Simulation summary

When YSeH in P-6m2, #187 (at a (0001) biaxial strain of +0.5%, indices referred to the ordered structure's axes) is calculated with PBE, the a is 3.863 Å and the cell parameter along the c axis is 3.909 Å. When unstrained YSeH (P-6m2) is measured, a = 3.833 Å.
When neutral Bi_Te (next to 3 Ge) in a sheet of GeBi2Te4 (biaxial strain ε_∥ = +1%, cell size 28 atoms) is calculated with HSE06 (remark: doubtful), the net spin magnetization integrated over the cell is 1 μB.
We ran PBE on GaAlF6 in R-3, #148 and found that its formation energy is -3.1 eV/atom.
We ran rev-vdW-DF2 on the (100) face of CoMnCaP2 in I-4m2, #119 (3.8 Å slab) (remark: doubtful: it includes the strain energy of another functional's geometry) and found that its E_surf is 2.0 J/m^2.
When the (11-20) face of GaScN2 in P3m1, #156 (5.1 Å slab) is calculated with vdW-DF-C09 (remark: doubtful: it includes the strain energy of another functional's geometry), the E_surf is 1.8 J/m^2.
When the (110) face of Al2CuCo in P4/mmm, #123 (10.2 Å slab) is calculated with PBEsol (remark: doubtful), the spin polarization around the Fermi energy is -19.01 %.
We ran PBE on Fe_Si (site 2 of 2) in ZrHfSi2O8 in I-4m2, #119 (dopant: Fe, 16.7%) and found that its a is 6.667 Å, its cell parameter along the c axis is 6.075 Å, its mean distance between the dopant and its 4 nearest neighbours is 1.766 Å and its per-atom volume change ΔV/V_0 is 1.494 %.
We ran PBE on SnPb2SSe2 in P3m1, #156 and found that its theoretical direct band gap is 0.186 eV.
When a neutral Ag interstitial in AgSbTe2 in R-3m (28-atom cell, from the pure elements) is calculated with LDA (remark: doubtful: it includes the strain energy of another functional's geometry), the E_form is 1.1 eV.
We ran PBE on GaAl5As6 in Pm (remark: doubtful: it includes the strain energy of another functional's geometry) and found that its formation energy is -0.5 eV/atom.
When TiMoCo in Ima2 is calculated with MACE-MPA-0 (machine-learned potential), the compression modulus is 192 GPa.
When the (11-20) face of Cd2Pb3S3Te2 in R3m, #160 (8.4 Å slab) is calculated with PBEsol, the VBM depth below vacuum is 4.8 eV.